DFT results

Experiment gives CdSb (Pbca) a volume of 28.46 Å³/atom (diffraction). cadmium antimonide (Pbca) was studied in rev-vdW-DF2, where its mean atomic volume equals 29.4 Å^3/atom.
In the lab, Cu3VS4 (P-43m) shows a volume of 19.59 Å³/atom (diffraction). Within PBE+D3, sulvanite Cu3VS4 (P-43m) is found to have a mean atomic volume of 18.7 Å^3/atom.
Measurements on BeH2 (Ibam) find a volume of 8.09 Å³/atom (diffraction). Within rev-vdW-DF2, alpha-beryllium hydride (Ibam) is found to have a mean atomic volume of 7.8 Å^3/atom.
As measured, GdVO4 (I41/amd) has a volume of 13.63 Å³/atom (diffraction). Within r2SCAN0, zircon gadolinium vanadate is found to have a mean atomic volume of 13.6 Å^3/atom.
In experiments on Be (P63/mmc), the volume is 8.11 Å³/atom (diffraction). Within GGA-PBEsol, beryllium (P63/mmc) is found to have a mean atomic volume of 7.8 Å^3/atom.
In experiments on CdSe (P63mc), the volume is 28.05 Å³/atom (diffraction). wurtzite cadmium selenide (P63mc) was studied in rev-vdW-DF2, where its mean atomic volume equals 29.0 Å^3/atom.
Experiment gives LiIO3 (P63) a volume of 13.44 Å³/atom (diffraction). Within HSEsol, LiIO3 (P63) is found to have a mean atomic volume of 12.8 Å^3/atom.
Experimentally, Ag1 Zr2 (I4/mmm) has a volume of 21.08 Å³/atom (diffraction). Ag1 Zr2 (I4/mmm) was studied in rVV10, where its mean atomic volume equals 21.8 Å^3/atom.
When Mo3 O8 Zn2 (P63mc) is measured, the volume is 11.06 Å³/atom (293 K, diffraction). Within PBE+D3, Mo3 O8 Zn2 (P63mc) is found to have a mean atomic volume of 11.1 Å^3/atom.
Experiment gives CaF2 (Fm-3m) a volume of 13.50 Å³/atom (100 K, diffraction). calcium fluoride (Fm-3m) was studied in BLYP, where its mean atomic volume equals 14.2 Å^3/atom.
As measured, Ba2HgS5 (Pnma) has a volume of 27.67 Å³/atom (293 K, diffraction). Ba2HgS5 (Pnma) was studied in vdW-DF3-opt2, where its mean atomic volume equals 27.1 Å^3/atom.
C14 ZrAl2 (P63/mmc) was studied in r2SCAN+D3, where its mean atomic volume equals 17.3 Å^3/atom.
Experimentally, CuSO4 (Pnma) has a volume of 11.36 Å³/atom (diffraction). copper sulphate (Pnma) was studied in LAK, where its mean atomic volume equals 11.5 Å^3/atom.
When NaClO3 (P213) is measured, the volume is 14.12 Å³/atom (diffraction). cubic sodium chlorate was studied in SCAN, where its mean atomic volume equals 13.6 Å^3/atom.
As measured, LiF (Fm-3m) has a volume of 8.17 Å³/atom (diffraction). Within MACE-MPA-0 (a learned potential that was trained on PBE), at its own relaxed structure and not DFT's, lithium fluoride (Fm-3m) is found to have a mean atomic volume of 8.6 Å^3/atom.
TiBr2 (P-3m1) was studied in GGA-PBEsol (remark: it relaxed far from the starting structure), where its mean atomic volume equals 23.4 Å^3/atom.